Computed values

* monoclinic Li2ZrO3 [C2/c], +3% biaxial strain in the (001) plane: GGA-PBE calculated direct band gap 3.920 eV; vs observed: unstrained Li2ZrO3 (C2/c): smallest direct gap = 5.5 eV (powder, UV-vis diffuse reflectance)
* NaLiIr2O4 [P2/m]: GW (G0W0 from PBE) calculated direct band gap 2.690 eV
* B1 CsF, +4.5% biaxial strain in the (001) plane: GW (G0W0 from PBEsol) calculated direct band gap 8.316 eV
* In2Al2S5O [C2]: HSE06@PBE calculated direct band gap 1.705 eV
* RbNaH2O2 [Pm], -2% uniaxial strain along [001]: HSE06@PBE calculated direct band gap 4.360 eV
* InGa2P2As [Imm2]: GGA-PBEsol calculated direct band gap 0.673 eV
* MgO [F-43m]: PBE0@PBE calculated direct band gap 6.122 eV; vs observed: MgO (NaCl type, Fm-3m): band gap = 8.0 eV
* YSc2Al3N6 [Amm2]: GGA-PBEsol calculated direct band gap 0.915 eV
* Ga2SeS [P-6m2]: DFT-LDA calculated direct band gap 1.034 eV
* cubic BaTiO3 [Pm-3m], +2% biaxial strain in the (001) plane: GGA-PBE calculated direct band gap 1.828 eV; vs observed: unstrained BaTiO3 (Pm-3m): band gap = 3.41 eV (thermal gap from high-temperature equilibrium conductivity (above 600 C), conductivity minimum vs PO2)
* MgTe [P6_3/mmc], at 8 GPa: GW (G0W0 from PBE) calculated direct band gap 1.715 eV; vs observed: MgTe (zincblende, F-43m) at ambient pressure: band gap = 3.4 eV (direct, low temperature)
* Rb2S3 [Cmc2_1], +0.5% biaxial strain in the (100) plane: HSE06@PBE calculated direct band gap 2.390 eV